Computed values

| formula | space group | system | observed | theory | remark | result |
|---|---|---|---|---|---|---|
| ZrNbTi₂O₈ | C222 | (010)-plane biaxial strain: +2.4% | - | DFT-LDA | doubtful: the average over energy may be far from the value at the Fermi level itself, and can even change the other way | D(E) averaged from about 0.4 eV below to about 0.4 eV above E_F 0.350 states/eV per atom |
| Ni2CuPb | P3m1 | - | - | r2SCAN meta-GGA | - | heat of formation 0.22 eV per atom |
| D022 VNi₃ | I4/mmm | at a pressure of 4.5 GPa | - | DFT (PBEsol) | - | relative volume change -1.776 % |
| ordered PbS₀.₅Se₀.₅ | R3̄m | (0001)-plane biaxial strain: +1.5% | - | DFT (PBEsol) | - | strain component in the direction normal to (0001) -1.638 % |
| MgAl₂SiO₆ | P3̄m1 | (0001)-plane biaxial strain: +3% | - | GW (G0W0 from PBEsol) | - | calculated energy gap 3.01 eV |
| tetragonal BaFe₂As₂ | - | (110)-plane biaxial strain: -2.25% | unstrained BaFe2As2 (I4/mmm): volume 20.43 Å³/atom (293 K, diffraction) | MACE-MPA-0 (machine-learned potential) | - | mean atomic volume 19.2 A^3/atom |
| ordered Hf₀.₅Ti₀.₅N | P4/mmm | - | - | DFT (PBEsol) | - | heat of formation -1.94 eV per atom |
| Nb3Rh | Pm-3n | +3% uniaxial strain along [110] | - | DFT (PBE) | - | D(E) averaged from about 0.2 eV below to about 0.2 eV above E_F 0.786 states/eV per atom; E(ε) − E(0) 8.816 meV/atom; applied uniaxial stress (σ > 0 for tension) 5.735 GPa |
| ZrWO₅ | Pm | - | - | DFT (PBEsol) | - | cell length a 3.882 Å; b 3.780 Å; unit cell dimension c 6.557 Å; mass per unit volume 6.189 g/cc; average nearest-neighbor distance 1.889 Å; interaxial angle β in the conventional cell 98.08 degrees |
| Sr₂AgAuSb₂ | P6̄m2 | - | - | PET-OMat-S (machine-learned potential) | - | mean atomic volume 29.1 A^3/atom |
| ordered Ag₂Se₀.₅Te₀.₅ | Pc | - | - | GLLB-SC | - | calculated energy gap 0.15 eV |
| Sn₅ZnO₆ | P3̄m1 | - | - | HSE03 | - | calculated energy gap 0.00 eV |
| M'-type DyTaO₄ | - | (010)-plane biaxial strain: +2% | - | DFT (PBEsol) | - | net spin moment 0.83 μ_B/atom |
| FeCoPt3Ni3 | P-4m2 | - | - | SevenNet-l3i5 (machine-learned potential) | - | polycrystalline shear modulus in the Voigt-Reuss-Hill approximation 85.34 GPa; E_VRH 231.1 GPa; elastic stiffness c11 355.2 GPa; elastic stiffness c12 227.3 GPa; elastic stiffness c13 230.6 GPa; elastic stiffness c33 300.2 GPa |
| ordered Sn₀.₁Si₀.₉ | I4̄ | lattice parameters set to GeSi₉ values | - | HSE06@PBE | - | calculated direct band gap 1.737 eV |
| SiSe2 | Ibam | -3.6% uniaxial strain along [001] | unstrained SiSe2 (phase not stated): band gap 2.4 eV | HSE03 | - | calculated energy gap 2.09 eV |
| ZrTi2N3 | I4/mmm | +2% biaxial strain in the (001) plane, other dimensions held | - | DFT (PBEsol) | - | softest optical mode frequency at q = 0 (negative if unstable) 184.7 cm⁻¹ |
| InGaSe2 | - | sheet, +0.8% uniaxial strain along a shortest lattice vector | - | DFT (PBEsol) | - | calculated energy gap 1.63 eV |
| Ga3InN4 | I4/mmm | on the lattice of Sc3InN4 | - | MACE-MPA-0 (machine-learned potential) | - | softest optical mode frequency at q = 0 (negative if unstable) -224.6 cm⁻¹ |
| YScInN₃ | I4mm | - | - | revTPSS | - | calculated energy gap 0.62 eV |
| galena (PbS) | Fm3̄m | - | highest zone-centre phonon 65 cm⁻¹ (at 300 K) | AM05 | without LO-TO splitting | ω_max(Γ) 83 cm⁻¹ |
| Co₃Pt₂Ni₃ | Pm | - | - | LAK | - | calculated energy gap 0.00 eV |
| Ba₂SrV₂O₈ | R3m | - | - | r2SCAN meta-GGA | - | net spin moment 0.00 μ_B/atom |
| NiCu₇ | Fm3̄m | - | - | DFT (PBEsol) | - | cell length a 7.102 Å; mass per unit volume 9.338 g/cc; average nearest-neighbor distance 2.511 Å; min. Cu–1NN distance 2.511 Å; longest Cu bond length in the first coordination shell 2.511 Å |